Simulation summary

[rVV10] SnWS4 in P-6m2: formation energy = -0.45 eV/atom
[HSE06@PBE] AlGaAs2 in Cm: computed smallest direct gap = 1.662 eV
[DFT-PBEsol] TiHfN2 in P-6m2 (remark: without LO-TO splitting): highest zone-center phonon = 691 cm-1
[DFT (r2SCAN)] CdCr2YO6 in Pm: magnetic moment = 0.50 μB/atom
[DFT-PBE] β-PbCsI3, -1% biaxial strain in the (001) plane: electron effective mass = 0.20 m_e
[DFT-PBEsol] beta-Cu2P2O7 in C2/m, +0.5% biaxial strain in the (100) plane (remark: not the ground state): lattice constant a = 6.963 Å, lattice constant b = 8.166 Å, lattice constant c = 4.610 Å, density = 4.078 g/cm³, mean distance to the nearest neighbour = 1.604 Å, shortest distance from Cu to its first shell of neighbours = 1.913 Å [lab value: unstrained Cu2P2O7 (C2/c): density = 4.15 g/cm³]
[DFT-PBEsol] ZrSiC2 in P3m1 (remark: doubtful): electron effective mass = 0.73 m_e
[PET-OMat-S (machine-learned potential)] TiO2 in Pnma, +2.25% shear strain between [100] and [001]: energy relative to the unstrained cell = 0.598 meV/atom, shear stress = 0.478 GPa
[DFT-PBE] Ge4SiC3 in P3m1: volume = 15.7 Å³/atom
[DFT-PBEsol] Ni3FeB2 in Fmm2, +1.5% biaxial strain in the (100) plane, other dimensions held: magnetic moment = 0.40 μB/atom
[DFT-PBE] NaNdZr2O6 in Fm-3m, at 10 GPa: density of states within about 0.2 eV of the Fermi level = 0.827 states/eV per atom, spin polarisation near the Fermi level = 91.43 %, largest spin moment on one atom = 2.960 μB
[DFT-PBEsol] GaInSb2 in P3m1: bulk modulus = 46 GPa
[DFT-PBE] A15 Nb3Ge (remark: doubtful: it includes the strain energy of another functional's geometry): formation energy = -0.26 eV/atom
[TPSS] Fe2O3 in R-3c: magnetic moment = 0.40 μB/atom [lab value: Fe2O3 (maghemite (γ)): saturation moment per atom = 0.472 μB (0 K)]
[DFT-PBE] Hf2Ge in I4/mcm, +3% biaxial strain in the (100) plane, other dimensions held: density of states within about 0.2 eV of the Fermi level = 0.430 states/eV per atom, energy relative to the unstrained cell = 32.71 meV/atom, mean in-plane stress, positive in tension = 8.244 GPa
[DFT-PBE] Hf4Zr3C3N4 in I4mm, +1% uniaxial strain along [100]: lattice constant c = 32.28 Å, density = 10.38 g/cm³, mean distance to the nearest neighbour = 2.288 Å, shortest distance from C to its first shell of neighbours = 2.261 Å, longest distance from C to its first shell of neighbours = 2.317 Å, mean transverse strain = -0.218 %
[PBE+D4] InP: volume = 25.6 Å³/atom [lab value: volume = 25.03 Å³/atom (diffraction)]
[DFT (r2SCAN)] Sr2PbTi3O9 in P4/mmm, at 8 GPa: change in volume = -3.806 %
[DFT-PBEsol] Al3PAsSb in Imm2: formation energy = -0.33 eV/atom
[SCAN] V2Ti3Ge3 in P63/mcm, -1.6% uniaxial strain along [0001]: density of states within about 0.4 eV of the Fermi level = 0.661 states/eV per atom
[DFT-PBEsol] TaNbN2 in Imm2, -1% biaxial strain in the (100) plane: lattice constant a = 2.948 Å, lattice constant b = 5.673 Å, lattice constant c = 5.023 Å, density = 11.93 g/cm³, mean distance to the nearest neighbour = 2.198 Å, shortest distance from N to its first shell of neighbours = 2.197 Å
[GFN1-xTB (tight binding)] Sn3Ge4Si3 in Cm, +3% biaxial strain in the (11-20) plane, other dimensions held: energy relative to the unstrained cell = 19.82 meV/atom, mean in-plane stress, positive in tension = 3.818 GPa
[DFT (LDA)] Sc2Te3, sheet: computed band gap = 0.36 eV
[DFT-PBEsol] In3As2Sb in I-4m2: lattice constant a = 4.426 Å, lattice constant c = 18.58 Å, density = 5.620 g/cm³, mean distance to the nearest neighbour = 2.681 Å
[PBEsol+D3(BJ)] GaInAs2 in P3m1, -3% biaxial strain in the (10-10) plane: volume = 23.9 Å³/atom
[DFT-PBE] AsTaO4 in Cmmm, on the lattice of SbTaO4: mean distance to the nearest neighbour = 2.076 Å, mean distance from the As site to its 6 nearest neighbours = 2.254 Å
[PBE+U] Zn3B2VO8 in Pmc21: magnetic moment = 0.07 μB/atom
[PET-OMat-S (machine-learned potential)] InScN2 in R-3m: formation energy = -0.84 eV/atom
[DFT-PBEsol] Li5NaP2 in P3m1: formation energy = -0.61 eV/atom
[DFT-PBE] ZrHfGe2O8 in Cm: volume = 12.7 Å³/atom
[PBE+U] VMnAg2F7 in Imma: largest spin moment on one atom = 4.670 μB
[SevenNet-0 (machine-learned potential)] ScI3O9 in P63: formation energy = -1.05 eV/atom